WS3 (space group P4/nmm) was studied in RPBE (remark: doubtful: it includes the strain energy of another functional's geometry), where its energy difference ΔE with respect to the P6/mmm phase equals -62.36 meV per atom.
Al2O3 (space group R3m) (+0.75% uniaxial strain along [11-20]) was studied in HSE06@PBE, where its calculated energy gap equals 5.73 eV. In experiments on unstrained Al2O3 (α (sapphire), R-3c), the band gap is 8.8 eV.
Within LAK, ordered YGa$_{0.5}$In$_{0.5}$N$_{2}$ (space group R3m, no. 160) (at the lattice parameters of Y$_{2}$ScInN$_{4}$) is found to have a hole effective mass m$_{h}$* harmonically averaged over directions of 0.676 m_e.
Within DFT (PBEsol), Li$_{2}$ZrSeO$_{6}$ (space group R3, no. 146) is found to have a calculated energy gap of 2.23 eV.
zinc-blende aluminum antimonide was studied in RPBE, where its V/N equals 30.9 A^3/atom. When it is measured, the volume is 28.86 Å³/atom (diffraction).
Within DFT-LDA, RbGaH$_{4}$ (space group I$\bar{4}$m2, no. 119) (+1.5% [001]/[110] shear strain) is found to have a calculated energy gap of 3.60 eV.
Within DFT (PBE), Ba2ZrPbO6 (space group P4/mmm) (remark: doubtful) is found to have a hole effective mass m$_{h}$* harmonically averaged over directions of 1.565 m_e.
Within DFT-LDA, Ba$_{2}$TiRuO$_{6}$ (space group P4/mmm, no. 123) (under biaxial strain of +1.5% in the (100) plane) (remark: doubtful) is found to have a largest atomic spin magnetic moment of 0.000 Bohr magnetons.
Within PET-OMat-S (machine-learned potential), Co$_{3}$Ru$_{3}$Ni$_{2}$ (space group Pmm2, no. 25) (remark: without LO-TO splitting) is found to have a top zone-centre optical mode of 255 cm-1.
TaIrCo2 (space group P4/mmm) was studied in PET-OMat-S (machine-learned potential), where its compression modulus equals 257 GPa.
Within r2SCAN+rVV10, 2H-tungsten ditelluride (space group P6$_{3}$/mmc, no. 194) is found to have a VRH shear modulus G of 32.52 GPa, an isotropic Young's modulus in the Voigt–Reuss–Hill (VRH) scheme of 76.90 GPa, an elastic stiffness constant C$_{11}$ of 139.5 GPa, an elastic stiffness constant C$_{12}$ of 26.80 GPa and an elastic stiffness constant C$_{13}$ of 11.14 GPa. Experimentally, WTe2 (Pmn21) has a Young's modulus of 149.1 GPa (monolayer).
ordered Zn$_{0.5}$Hg$_{0.5}$Se$_{0.5}$Te$_{0.5}$ (space group Pmm2, no. 25) was studied in PET-OMat-S (machine-learned potential), where its VRH shear modulus G equals 17.61 GPa, its isotropic Young's modulus in the Voigt–Reuss–Hill (VRH) scheme equals 46.39 GPa, its Poisson's ratio ν$_{H}$ in the Hill approximation equals 0.317, its longitudinal wave velocity of the polycrystalline aggregate equals 3.171 km/s, its polycrystalline transverse sound velocity equals 1.642 km/s and its Debye temperature from elastic wave velocities equals 176.1 K.